Simulation summary

Within DFT-r2SCAN, TiCsFrCl<sub>6</sub> (F-43m, No. 216) (remark: doubtful: two programs disagree under PBEsol) is found to have a volume of 31.5 Å³ per atom.
ZrSn<sub>2</sub>S<sub>2</sub>Se<sub>4</sub> (P-3m1, No. 164) (lattice fixed to that of Sn<sub>2</sub>TiS<sub>2</sub>Se<sub>4</sub>) was studied in DFT-HSE06, where its calculated band gap equals 0.98 eV.
Within MACE-MPA-0+D3(BJ) (machine-learned potential), BiSbOS<sub>2</sub> (P4/nmm, No. 129) (remark: without LO-TO splitting) is found to have a top optical phonon of 511 cm⁻¹.
Within MACE-MPA-0 (machine-learned potential), WMoCuAl9 (P312) is found to have an energy of formation of -0.18 eV per atom.
Rh<sub>6</sub>NbV (P4/mmm, No. 123) was studied in DFT-PBEsol, where its bulk modulus equals 285 GPa.
AuCsH<sub>3</sub> (I4/mmm, No. 139) was studied in DFT-r2SCAN, where its hole mass (harmonic mean over directions) equals 0.635 m_e.
Pb<sub>3</sub>MgS<sub>2</sub>Se<sub>2</sub> (R-3m, No. 166) was studied in DFT-PBEsol (remark: doubtful: the gap is so narrow that the bands may be inverted), where its hole mass (harmonic mean over directions) equals 0.194 m_e.
MgCdHgSe3 (Cm) was studied in DFT-r2SCAN (remark: without LO-TO splitting), where its top optical phonon equals 278 cm⁻¹.
Within DFT-r2SCAN, ZnAgRbSe<sub>2</sub> (Cmme, No. 67) is found to have a mean electron mass of 0.27 electron masses.
Within rVV10, GeMoTe3 (R-3) is found to have a volume of 29.4 Å³ per atom.
Within HISS, LiC<sub>2</sub>O<sub>2</sub> (C2/m, No. 12) (+2% biaxial (010) strain at constant perpendicular cell length) is found to have a calculated band gap of 4.23 eV.
Ag2Pd3Sn2 (R3m) was studied in DFT (LDA), where its volume equals 17.4 Å³ per atom.
Within DFT-r2SCAN, LiK<sub>4</sub>I<sub>5</sub> (R-3m, No. 166) is found to have a lowest optical phonon at the zone centre (negative if imaginary) of -58.23 cm⁻¹, a mean electronic relative permittivity of 2.887, a long-wavelength refractive index (mean over directions) of 1.699 and a birefringence (extraordinary less ordinary index) of -0.002.
Within DFT-PBEsol, IrSrO<sub>6</sub>I (P312, No. 149) is found to have a volume of 14.3 Å³ per atom.
L12 AlPt<sub>3</sub> (uniaxial [111] strain of -0.75%) was studied in MEAM (force field), where its lowest optical phonon at the zone centre (negative if imaginary) equals 128.8 cm⁻¹.
Within AM05, Ag<sub>2</sub>CaGeS<sub>4</sub> (I222, No. 23) (uniaxial [100] strain of +1.5%) is found to have an energy relative to the unstrained cell of 0.760 meV/atom and a uniaxial stress, positive in tension of 0.748 GPa.
RbHS (Cmcm, No. 63) (under 4.5 GPa) was studied in MS-PBEl, where its volume equals 21.7 Å³ per atom.
NiIrWMo (Fmmm, No. 69) was studied in DFT-HSE06, where its longitudinal speed of sound in a polycrystal equals 5.679 km/s, its transverse speed of sound in a polycrystal equals 3.040 km/s and its elastic Debye temperature equals 421.0 K.
PCl<sub>3</sub> (P-1, No. 2) was studied in r²SCAN+D3(BJ), where its energy of formation equals -0.86 eV per atom.
IrCoTa<sub>2</sub>Zr<sub>2</sub>Si<sub>4</sub> (C222, No. 21) was studied in PBEsol+SOC, where its calculated band gap equals 0.00 eV.
Within DFT-r2SCAN, Ga<sub>3</sub>AlP<sub>3</sub>As (R3m, No. 160) is found to have an energy of formation of -0.55 eV per atom.
Within DFT-HSE06, RuCuW<sub>4</sub>Ta<sub>4</sub> (Cmmm, No. 65) is found to have a volume of 16.1 Å³ per atom.
InAl2N3 (P3m1) (+3% uniaxial strain along [0001]) was studied in DFT-PBEsol, where its calculated band gap equals 0.86 eV.
TaYO<sub>4</sub> (I-4m2, No. 119) was studied in DFT-HSE06, where its calculated smallest direct gap equals 4.614 eV. When TaYO4 (C2/c) is measured, the band gap is 5.0 eV (transmittance).
Within AM05, FeNb<sub>2</sub>Ta<sub>2</sub> (I4/mmm, No. 139) is found to have a density of states within about 0.4 eV of the Fermi level of 0.869 states/eV per atom, a spin polarisation near the Fermi level of 3.57 % and a largest spin moment on one atom of 0.900 μB.
Within SevenNet-0 (machine-learned potential), Sc3CoPt2 (P4/mmm) is found to have a shear modulus (Hill average) of 14.21 GPa, a Young's modulus (Hill average) of 41.04 GPa, an elastic constant C11 of 131.9 GPa, an elastic constant C12 of 122.8 GPa, an elastic constant C13 of 114.3 GPa and an elastic constant C33 of 128.9 GPa.
SnScSbTe<sub>4</sub> (R3m, No. 160) was studied in optB86b-vdW (remark: doubtful: it includes the strain energy of another functional's geometry), where its energy of formation equals -0.56 eV per atom.
Within HSEsol, Zn<sub>4</sub>Ca<sub>4</sub>Si<sub>3</sub>Ge (Imm2, No. 44) is found to have a volume of 20.8 Å³ per atom.
Within SevenNet-0 (machine-learned potential), open-framework Si (Si24) (ε<sub>biax</sub> = +1% in the (010) plane) is found to have an energy relative to the unstrained cell of 1.556 meV/atom and a mean in-plane stress, positive in tension of 1.127 GPa.
Within DFT-PBEsol, Hf4CuZnN2 (P-6m2) (remark: without LO-TO splitting) is found to have a top optical phonon of 536 cm⁻¹.
Within TASK, MoNaCsCl<sub>6</sub> (P312, No. 149) (ε<sub>biax</sub> = +1.2% in the (0001) plane) is found to have a net moment of 0.22 μB per atom.
Within DFT-PBEsol, CdMg<sub>3</sub> (Fm-3m, No. 225) (lattice fixed to that of Mg<sub>3</sub>Nd) is found to have a density of states within about 0.2 eV of the Fermi level of 0.428 states/eV per atom and a mean Fermi velocity of 12.59 10⁵ m/s.